hexagonal Hf1 N2 W1 [P-6m2] | PET-OMAD-S (machine-learned potential) | Hill-averaged shear modulus G_H 187.4 GPa | Young's modulus (Voigt–Reuss–Hill average) 462.9 GPa | elastic constant C11 559.3 GPa | elastic constant C12 133.9 GPa | elastic constant C13 164.8 GPa | elastic constant C33 579.6 GPa
SnSiGe2 [P-4m2] | DFT (LDA) | volume 23.7 A^3/atom
monoclinic Ge1 S3 Sb4 Sn1 Te5 [Cm] | rev-vdW-DF2 | formation energy per atom -0.20 eV atom⁻¹
rhombohedral Hf1 Se4 Zr1 [R-3m], neutral Se vacancy defect (next to 1 Hf, 3 Se and 3 Zr), supercell of 24 atoms | DFT-r2SCAN | average outward relaxation of the first-neighbor shell around the defect -0.200 Å | greatest distance moved by any host atom 0.682 Å
rhombohedral Al1 In3 O6 [R3], neutral Al-on-In antisite (site 1 of 3), supercell of 40 atoms | DFT (LDA) | average outward relaxation of the first-neighbor shell around the defect -0.168 Å | greatest distance moved by any host atom 0.219 Å
hexagonal H1 Se1 Y1 (11-20) [P-6m2], 3.8 Å slab | DFT-PBEsol | E_surf 0.99 J m-2
CuIn4 [Ccce], (110) surface, 8.2 Å film | DFT-PBEsol | density of states N(E) averaged over approximately E_F ± 0.2 eV 0.476 states/eV per atom
TiSi [Cmmm], (010) surface, 8.4 Å film | AM05 (remark: doubtful: it includes the strain energy of another functional's geometry) | E_surf 1.46 J m-2
orthorhombic Ge2 Si2 Ta1 Ti1 [F222] | PET-MAD-S 1.6 (machine-learned potential) | formation energy per atom -0.40 eV atom⁻¹
trigonal Mg1 S1 Se1 Zn1 (11-20) [P3m1], 8.1 Å slab | DFT-PBE | EA 3.52 eV
orthorhombic Al4 Ga1 Sb5 (010) [Imm2], 10.9 Å slab | PBE0@PBE | EA 3.61 eV
rhombohedral O1 Tl2 [R-3m], nanosheet, number of layers: 3 | rev-vdW-DF2 | EA 4.08 eV
Hf2TiCo3Ge2Si [Pm] | RPBE (remark: doubtful: it includes the strain energy of another functional's geometry) | ΔH_mix relative to Ti3Co3Ge2Si (P3) and Hf3Co3Ge2Si (P3) -1.414 meV atom⁻¹
hexagonal Ga1 Ti2 (10-10) [P63/mmc], 7.8 Å slab | vdW-DF-C09 (remark: doubtful: it includes the strain energy of another functional's geometry) | E_surf 2.56 J m-2
monoclinic Ge1 N4 Si2 [Pm] | WC | calculated largest gap near E_F 3.450 eV | calculated gap between the highest occupied and lowest unoccupied levels 3.450 eV
1T-TiSe2 [P-3m1], nanosheet, number of layers: 3 | DFT-PBE | electron work function 5.34 eV
hexagonal Co3 Ge1 Si2 Ti3 [P-6] | revPBE | magnetization M 0.06 Bohr magnetons per atom
HfTi2N3 [P-3m1], (10-10) surface, 10.7 Å film | DFT-PBE | electron work function 4.06 eV
YAlSi [Cmcm], neutral Si vacancy, 36-atom cell | DFT-PBE | density of states N(E) averaged over approximately E_F ± 0.4 eV 0.337 states/eV per atom
trigonal Hg1 Mg1 S3 Zn1 (11-20) [P3m1], 7.9 Å slab | DFT-PBEsol | E_surf 0.40 J m-2
monoclinic C2 Ge2 Pb1 Si3 [Pm] | r2SCAN+rVV10 (remark: doubtful: it includes the strain energy of another functional's geometry) | formation energy per atom 0.38 eV atom⁻¹
rhombohedral Br1 K1 O3 (11-20) [R3m], 17.8 Å slab | DFT-r2SCAN | mean nearest-neighbor separation 1.888 Å | film thickness measured between the outermost atomic centers 16.75 Å | min. internuclear distance 1.657 Å
Li4GeS3O [Cmc21], Ga substituting for Ge, 1 in 4 | DFT-PBE | lattice parameter a 9.633 Å | b 8.816 Å | cell parameter along the c axis 6.981 Å | mean separation between the doped site and its nearest neighbour (NN) 1.889 Å | change in average atomic volume -0.234 %
tetragonal Ga3 Os1 (001) [P42/mnm], 16.9 Å slab | DFT-r2SCAN (remark: doubtful: it includes the strain energy of another functional's geometry) | E_surf 2.09 J m-2
rhombohedral Ge4 Ni1 Ru1 (11-20) [R-3m], 4.1 Å slab | DFT-PBE | electron work function 4.46 eV
hexagonal Bi1 Fe6 Ga1 [P-6m2], neutral Fe vacancy defect (site 1 of 2), 24-site supercell, all Δμ = 0 relative to the elemental phases | DFT-PBEsol | E_form 0.69 eV
NbCr3C4 [C2/m] | DFT-PBE | lattice parameter a 9.754 Å | b 3.018 Å | cell parameter along the c axis 5.210 Å | mass per unit volume 6.539 g/cc | mean nearest-neighbor separation 2.004 Å | cell angle beta (conventional cell) 100.5 °
trigonal Co6 Ge3 Si3 Ti1 [P3m1] | DFT-PBE | magnetization M 0.02 Bohr magnetons per atom
hexagonal Mo1 S2 Ta1 Te2 [P-6m2] | r2SCAN+rVV10 | density of states N(E) averaged over approximately E_F ± 0.4 eV 0.502 states/eV per atom
rhombohedral Ge1 Si7 [R3], neutral Ge self-interstitial, supercell of 32 atoms | GFN1-xTB (tight binding) | density of states N(E) averaged over approximately E_F ± 0.4 eV 0.301 states/eV per atom
tetragonal Al3 Co1 Ir1 Pt1 [P4mm] | PET-OMat-S (machine-learned potential) | formation energy per atom -0.82 eV atom⁻¹
Mo [Im-3m] | DFT-r2SCAN | volume 15.6 A^3/atom [experiment: volume 15.57 Å³/atom (diffraction)]